We ran LDA on Li3Cl2Br (space group I4/mmm) and found that its elastic constant C44 is 24.06 GPa, its Poisson's ratio (Hill average) is 0.211, its longitudinal speed of sound in a polycrystal is 4.996 km/s, its transverse speed of sound in a polycrystal is 3.024 km/s and its elastic Debye temperature is 388.8 K.

We ran PBE+D3(BJ) on WVS3Te (space group Pmn2_1, orthorhombic) and found that its calculated band gap is 0.00 eV.

We ran LDA on a neutral Al-on-Ga antisite in GaAlO3 (space group R-3) (40-atom cell, from the pure elements) (remark: doubtful: it includes the strain energy of another functional's geometry) and found that its formation energy is -2.90 eV.

When NbW3S8 (space group Cm) is calculated with r2SCAN (remark: doubtful: it includes the strain energy of another functional's geometry), the formation energy is -0.96 eV/atom.

We ran r2SCAN+D3(BJ) on a freestanding sheet of CdCl2 (space group R-3m, rhombohedral) (2 monolayers) and found that its ionization energy is 8.35 eV.

When a (0001) slab of low quartz (SiO2) (5.5 Å slab) is calculated with PET-OMAD-S (machine-learned potential), the surface energy is 2.35 J/m2. In experiments on SiO2 (quartz, P3121), the mean surface energy is 0.78 J/m² (powder).

When a (010) slab of ScCu2InO4 (space group C2/m, monoclinic) (8.1 Å slab) is calculated with PBEsol, the mean distance to the nearest neighbour is 1.883 Å, the distance between the film's outermost nuclei is 6.418 Å and the shortest distance between two atoms is 1.804 Å.

When Cu3TaSe2S2 (space group Cmm2, orthorhombic) is calculated with r2SCAN, the highest zone-centre vibration of the computed cell is 410.6 cm⁻¹ and the energy of mixing from Cu3TaSe4 and Cu3TaS4 in the P-43m structure is -3.246 meV/atom.

We ran WC on L10 NiFe (space group P4/mmm, tetragonal) and found that its net magnetic moment is 1.62 μB/atom. In experiments on Fe0.5Ni0.5 (alloy, Fm-3m), the saturation moment per atom is 1.56 μB (single crystal, 300 K, disordered, volume magnetization).

When tin replacing aluminum (next to 3 As and 1 Sb) in ordered AlAs0.5Sb0.5 (space group R3m, rhombohedral) (1 of 16 replaced) is calculated with PBE (remark: doubtful: it includes the strain energy of another functional's geometry), the substitution energy is 1.17 eV.

We ran PBE on the (11-20) surface of Pb4SnSe3Te2 (space group R3m) (8.9 Å film) and found that its mean distance to the nearest neighbour is 2.922 Å, its distance between the film's outermost nuclei is 7.305 Å and its shortest distance between two atoms is 2.766 Å.

When a (10-10) slab of Al2NP (space group R-3m, rhombohedral) (4.6 Å slab) is calculated with PET-OMAD-S (machine-learned potential), the surface energy is 0.95 J/m2.

We ran PBE on InSc3Al2N6 (space group Cm, monoclinic) (remark: doubtful) and found that its hole mass (harmonic mean over directions) is 4.439 m_e.

When rocksalt YN (space group Fm-3m, cubic) is calculated with r2SCAN, the volume is 14.7 Å³/atom. Experimentally, it has a volume of 14.65 Å³/atom (diffraction).

When a neutral C vacancy in rock-salt VC (space group Fm-3m) (32-atom cell, C-rich) is calculated with PBEsol, the formation energy is -0.47 eV.

We ran SevenNet-0 (machine-learned potential) on IrPtGe2 (space group Pmn21) and found that its volume is 16.3 Å³/atom.

We ran PBEsol on ordered PbS0.5Te0.5 (space group R-3m, rhombohedral) and found that its volume is 29.2 Å³/atom.

We ran r2SCAN on Pb substituting for In in Sc3InGa2N6 (space group Cm) (1 in 4) (remark: doubtful: it includes the strain energy of another functional's geometry) and found that its substitution energy is 3.10 eV.

When a neutral niobium-on-tantalum antisite defect in TaNbWP3 (space group P3m1, trigonal) (24-atom simulation cell, with respect to the elemental phases) is calculated with PBE, the formation energy is -0.22 eV.

We ran PBE on a neutral oxygen monovacancy (site 5 of 8) in ordered Cd0.25Zn0.75O (space group Cm, monoclinic) (32-atom simulation cell) and found that its mean outward shift of the defect site's first shell of neighbours is -0.145 Å and its largest shift of a host atom is 0.276 Å.

When a (11-20) slab of ordered Mg0.5Zn0.5O (space group P3m1, trigonal) (6.5 Å slab) is calculated with PET-OMAD-S (machine-learned potential), the surface energy is 1.25 J/m2.

We ran r2SCAN on Si substituting for N (site 1 of 2) in Ga5N2P2As (space group Cm) (1 in 6) and found that its lattice constant a is 6.328 Å, its lattice constant b is 3.654 Å, its lattice constant c is 15.38 Å, its mean distance from the doped site to its 4 nearest neighbours is 2.385 Å and its change in volume per atom is 3.556 %.

We ran PBE on the (100) surface of C54 TiSi2 (space group Fddd) (6.0 Å film) (remark: doubtful: it includes the strain energy of another functional's geometry) and found that its surface energy is 2.09 J/m2.

When titanium replacing antimony (site 1 of 2) in hexagonal GeSb4Te7 (space group P-3m1, trigonal) (x_Ti = 25%) is calculated with HSEsol, the net spin moment of the cell is 1.001 μB and the largest spin moment on one atom is 0.974 μB.